PBEsol gives Zn$_2$K$_2$Rb$_2$SiGe (space group Amm2, no. 38) a hole effective mass (harmonic mean over directions) of 1.106 m0, a G$_H$ of 8.14 GPa, a Hill-averaged Young's modulus of 21.09 GPa, a largest normal-mode wavenumber at the simulation cell's Brillouin-zone center of 330.3 cm⁻¹, a mixing energy relative to RbKZnGe and RbKZnSi in the Amm2 structure of 0.019 meV atom⁻¹ and a VRH Poisson's ratio of 0.295.
PBEsol gives Se substituting for Ni in Ni2SiO4 (space group Fd-3m) (1 in 8) a substitution energy E$_{sub}$ of 3.64 eV.
DD-RSH-CAM predicts that a neutral vacant calcium site (VCa) in CaSrNI (space group P6$_3$mc, no. 186) (32-atom cell) has a theoretical maximum gap around the Fermi energy of 0.964 eV, a theoretical energy separation between the highest filled and lowest empty states of 0.628 eV, a total magnetization of the cell of 2 Bohr magnetons and a largest single-site spin moment (m$_{max}$) of 0.679 Bohr magnetons.
WC gives a neutral Ir vacancy in Ir2RhGa6 (space group P-3m1) (36-atom cell, from the pure elements) (remark: doubtful: it includes the strain energy of another functional's geometry) a defect formation enthalpy ΔH$_f$ of 1.25 eV.
SCAN gives a (11-20)-oriented surface of BeNaP (space group P-6m2, no. 187) (20.1 Å film) a valence band maximum below the vacuum level of 4.15 eV.
PBEsol gives Zr2Al (space group Cmcm) a Debye temperature from elastic constants of 384.5 K.
PET-MAD-S 1.6 (machine-learned potential) predicts that La$_8$As$_4$Sb$_3$P (space group I4/mmm, no. 139) has a ΔH$_f$ of -1.67 eV/atom.
PBEsol predicts that SnCuPdSc (space group F-43m, no. 216) has an average DOS within approximately ±0.2 eV of the Fermi level of 0.365 states/eV per atom, a mean Fermi speed of 5.388 10⁵ m/s, a G$_H$ of 32.23 GPa, a Hill-averaged Young's modulus of 89.19 GPa, an elastic stiffness constant C$_{11}$ of 140.7 GPa and an elastic stiffness constant C$_{12}$ of 121.2 GPa.
LDA predicts that WRhO$_5$ (space group Pmma, no. 51) (remark: doubtful: it includes the strain energy of another functional's geometry) has a ΔH$_f$ of -1.88 eV/atom.
HSE06 predicts that GaPd$_2$CaGe (space group P4/nmm, no. 129) (remark: doubtful: it includes the strain energy of another functional's geometry) has a ΔH$_f$ of -0.81 eV/atom.
PBEsol+D3(BJ) gives AuSrP (space group Cmc2$_1$, no. 36) (remark: doubtful: the gap is so narrow that the bands may be crossed or inverted) a theoretical band gap E$_g$ of 0.06 eV.
r²SCAN+SOC predicts that a (11-20)-oriented surface of Cu$_2$PtRh (space group R3m, no. 160) (5.3 Å film) has a work function φ of 4.80 eV.
r2SCAN predicts that Ca$_3$BaSe$_4$ (space group P4/mmm, no. 123) has an average volume per atom of 29.2 Å³ per atom.
PET-MAD-S 1.6 (machine-learned potential) predicts that AlZnPdRh (space group P4mm, no. 99) has an elastic stiffness constant C$_{44}$ of 96.88 GPa, a VRH Poisson's ratio of 0.298, an aggregate compressional wave velocity V$_P$ of 5.219 km/s, a v$_t$ (polycrystal) of 2.797 km/s and a Debye temperature from elastic constants of 389.0 K.
optB88-vdW gives In substituting for Mo in wolframite-type MgMoO4 (space group P2/c) (1 in 4) (remark: doubtful) a theoretical maximum gap around the Fermi energy of 2.074 eV. Experimentally, undoped MgMoO4 (C2/m) has a band gap of 4.97 eV (single crystal, optical absorption edge).
PBEsol gives a neutral sulfur antisite on the lead site (SPb) (site 1 of 6) in SnPb$_6$S$_3$Se$_4$ (space group P1, no. 1) (28-atom cell) a theoretical energy separation between the highest filled and lowest empty states of 0.107 eV.